YBrClI in P-1, -1% uniaxial strain along [010]
functional: MACE-MPA-0+D3(BJ) (machine-learned potential)
volume: 30.6 Å³/atom

CdZn₂HgSe₃Te in Cm, Cm order with 67% unlike pairs
functional: HSE06
volume: 27.5 Å³/atom

tungsten(VI) chloride in R-3, at 4.5 GPa
functional: HSE06+D3
volume: 21.7 Å³/atom
measured: WCl6 (R-3) at ambient pressure: volume = 25.50 Å³/atom (diffraction)

SnGa₄S₇ in Pc, -1% biaxial strain in the (001) plane
functional: MACE-MPA-0 (machine-learned potential)
volume: 24.3 Å³/atom
measured: unstrained SnGa4S7 (Pc): volume = 22.91 Å³/atom (293 K, diffraction)